Simulation summary

1. BiNiF₅ (space group C2/c, no. 15), substitutional Cl on the F site (site 1 of 3), substitution level 1/20: DD-r²SCANH (remark: not the ground state) calculated widest gap near the Fermi level 6.438 eV, calculated gap between filled and empty levels 6.438 eV, net spin moment of the cell 8 μB, largest spin moment on one atom 1.836 μB
2. InAsS4 (space group I-4), Ru substituting for As, 1 in 5: hybrid DFT (HSE06) calculated widest gap near the Fermi level 1.519 eV, calculated gap between filled and empty levels 1.519 eV, net spin moment of the cell 1 μB, largest spin moment on one atom 0.526 μB
3. yttrium orthovanadate (space group Cmcm, no. 63), substitutional Hf on the Y site, substitution level 1/6: PBEsol+U calculated widest gap near the Fermi level 3.177 eV, calculated gap between filled and empty levels 0.000 eV [expt.: undoped YVO4 (I41/amd): band gap 3.7 eV (phosphor host, Eu activated)]
4. LuH₂O₂Cl (space group Pnma, no. 62): PBEsol+D3(BJ) calculated widest gap near the Fermi level 4.662 eV, calculated gap between filled and empty levels 4.662 eV
5. In2GaP3 (space group Pmm2), As substituting for P (site 4 of 4), 1 in 12: DFT (LDA) calculated widest gap near the Fermi level 0.450 eV, calculated gap between filled and empty levels 0.450 eV
6. silver zinc tin sulfide (space group I4̄2m, no. 121), substitutional Fe on the Sn site, substitution level 1/4: hybrid DFT (HSE06) calculated widest gap near the Fermi level 1.224 eV, calculated gap between filled and empty levels 0.000 eV, net spin moment of the cell 4 μB, largest spin moment on one atom 3.795 μB
7. stannite copper zinc germanium sulfide: hybrid DFT (HSE06) calculated widest gap near the Fermi level 1.701 eV, calculated gap between filled and empty levels 1.701 eV [expt.: band gap 2.25 eV (stannite, 300 K, direct)]
8. BiYO₃ (space group C2/c, no. 15), substitutional As on the Bi site, substitution level 1/8: DFT (LDA) calculated widest gap near the Fermi level 2.923 eV, calculated gap between filled and empty levels 2.923 eV [expt.: BiYO3 (defective fluorite-type cubic, Fm-3m): smallest direct gap 3.6 eV (film, spectroscopic ellipsometry and optical transmission)]
9. InScN₂ (space group C2/c, no. 15), substitutional C on the N site (next to 3 In and 3 Sc), substitution level 1/16: hybrid DFT (HSE06) calculated widest gap near the Fermi level 1.541 eV, calculated gap between filled and empty levels 0.000 eV, largest spin moment on one atom 0.439 μB
10. delafossite silver aluminate (space group R3̄m, no. 166), substitutional Cd on the Ag site, substitution level 1/7: hybrid DFT (HSE06) calculated widest gap near the Fermi level 1.820 eV, calculated gap between filled and empty levels 0.000 eV [expt.: undoped AgAlO2 (3-layer polytype, R-3m): band gap 3.2 eV (powder, diffuse reflectance)]
11. CaBa₃Se₄ (space group Cmmm, no. 65), substitutional Sb on the Se site (next to 5 Ba and 1 Ca), substitution level 1/16: hybrid DFT (HSE06) calculated widest gap near the Fermi level 0.932 eV, calculated gap between filled and empty levels 0.629 eV, net spin moment of the cell 1 μB, largest spin moment on one atom 0.535 μB
12. MgLi₂GeTe₄ (space group I4̄, no. 82), neutral interstitial Cu atom, 32-atom supercell: hybrid DFT (HSE06) calculated widest gap near the Fermi level 1.439 eV, calculated gap between filled and empty levels 0.000 eV
13. ReSrF₆ (space group R3̄, no. 148), substitutional Nb on the Re site, substitution level 1/4: hybrid DFT (HSE06) (remark: doubtful) calculated widest gap near the Fermi level 2.079 eV
14. SiSn (space group P3m1, no. 156), substitutional Pb on the Sn site (site 1 of 4), substitution level 1/16: hybrid DFT (HSE06) calculated widest gap near the Fermi level 0.652 eV, calculated gap between filled and empty levels 0.652 eV
15. potassium germanium chloride (space group P2₁/m, no. 11), substitutional Sb on the Ge site, substitution level 1/6: hybrid DFT (HSE06) calculated widest gap near the Fermi level 1.680 eV, calculated gap between filled and empty levels 1.511 eV, net spin moment of the cell 1 μB, largest spin moment on one atom 0.265 μB
16. eulytite-type bismuth germanate, substitutional Ta on the Bi site, substitution level 1/8: hybrid DFT (HSE06) calculated widest gap near the Fermi level 2.648 eV, calculated gap between filled and empty levels 0.026 eV, net spin moment of the cell 2 μB, largest spin moment on one atom 0.108 μB [expt.: undoped Bi4Ge3O12 (eulytite, I-43d): band gap 4.1 eV (298 K, approximate value)]
17. AlIn₃P₂Sb₂ (space group Amm2, no. 38), substitutional S on the P site, with 8.33% sulfur: hybrid DFT (HSE06) calculated widest gap near the Fermi level 0.513 eV, calculated gap between filled and empty levels 0.000 eV
18. AuCs₂Sb (space group Cmcm, no. 63), neutral vacancy on the Sb sublattice, 32-atom supercell: DD-r²SCANH calculated widest gap near the Fermi level 0.874 eV, net spin moment of the cell 1 μB, largest spin moment on one atom 0.029 μB
19. AlGa₂N₃ (space group P3m1, no. 156): HSEsol calculated widest gap near the Fermi level 3.699 eV, calculated gap between filled and empty levels 3.699 eV [expt.: AlGa2N3 (alloy, P63mc): band gap 4.09 eV (film, photoluminescence peak)]
20. Al₄GaP₂As₃ (space group Cm, no. 8), substitutional In on the Al site (site 3 of 4), substitution level 1/12: DFT (r2SCAN) calculated widest gap near the Fermi level 1.833 eV, calculated gap between filled and empty levels 1.833 eV
21. CrAgO₃F (space group C2/m, no. 12), substitutional S on the O site (1-fold site), substitution level 1/12: HSE06+D3(BJ) calculated widest gap near the Fermi level 2.321 eV, calculated gap between filled and empty levels 2.321 eV
22. Y₂C₃N₆ (space group C2/m, no. 12), substitutional Ag on the Y site, substitution level 1/6: hybrid DFT (HSE06) (remark: doubtful: the moment doesn't fit the electron count, so bands are partly filled on this k-mesh) calculated widest gap near the Fermi level 2.726 eV, calculated gap between filled and empty levels 0.000 eV, net spin moment of the cell 1 μB, largest spin moment on one atom 0.179 μB
23. AlCaLiN₂ (space group P2₁/c, no. 14), substitutional Bi on the Ca site, substitution level 1/8: HSEsol calculated widest gap near the Fermi level 1.696 eV, calculated gap between filled and empty levels 0.972 eV, net spin moment of the cell 1 μB, largest spin moment on one atom 0.118 μB
24. Ag2HgGeS2Se2 (space group Fmm2), Bi substituting for Se, 1 in 8: DFT (r2SCAN) calculated widest gap near the Fermi level 0.214 eV, calculated gap between filled and empty levels 0.000 eV
25. SnPb₂Br₆ (space group R3̄m, no. 166), substitutional Ga on the Sn site, substitution level 1/4: hybrid DFT (HSE06) calculated widest gap near the Fermi level 1.108 eV, calculated gap between filled and empty levels 0.774 eV, net spin moment of the cell 1 μB, largest spin moment on one atom 0.391 μB
26. monazite-type bismuth phosphate (space group P2₁/c, no. 14), substitutional As on the P site, substitution level 1/4: PBE0 calculated widest gap near the Fermi level 5.773 eV, calculated gap between filled and empty levels 5.773 eV [expt.: undoped BiPO4 (P21/c): band gap 3.87 eV (powder, diffuse reflectance)]
27. chalcopyrite magnesium silicon arsenide, substitutional Sn on the As site, with 12.5% tin: hybrid DFT (HSE06) calculated widest gap near the Fermi level 0.585 eV, calculated gap between filled and empty levels 0.585 eV, net spin moment of the cell 1 μB, largest spin moment on one atom 0.208 μB [expt.: undoped MgSiAs2 (I-42d): optical gap 1.83 eV (at an unstated temperature)]
28. Mg3CdZn3O7 (space group Cm), neutral O vacancy (site 4 of 7), 28-atom cell: evGW0@r²SCAN calculated widest gap near the Fermi level 3.281 eV, calculated gap between filled and empty levels 3.281 eV
29. BiAlMg₂O₆ (space group R3, no. 146), neutral vacancy on the O sublattice (site 2 of 2), 40-atom supercell: r²SCAN+rVV10 calculated widest gap near the Fermi level 1.517 eV, calculated gap between filled and empty levels 1.399 eV
30. WZn₂MnO₆ (space group R3, no. 146), substitutional Bi on the Mn site, substitution level 1/4: hybrid DFT (HSE06) (remark: not the ground state) calculated widest gap near the Fermi level 1.728 eV, calculated gap between filled and empty levels 0.408 eV, net spin moment of the cell 14 μB, largest spin moment on one atom 4.551 μB
31. RuScBa₂O₆ (space group Fm3̄m, no. 225), neutral Sc self-interstitial, 30-atom supercell: hybrid DFT (HSE06) (remark: not the ground state; doubtful) calculated widest gap near the Fermi level 0.923 eV
32. BiTe2 (space group C2/m), neutral Bi vacancy (site 1 of 2), 36-atom cell: vdW-DF-cx calculated widest gap near the Fermi level 0.224 eV, calculated gap between filled and empty levels 0.000 eV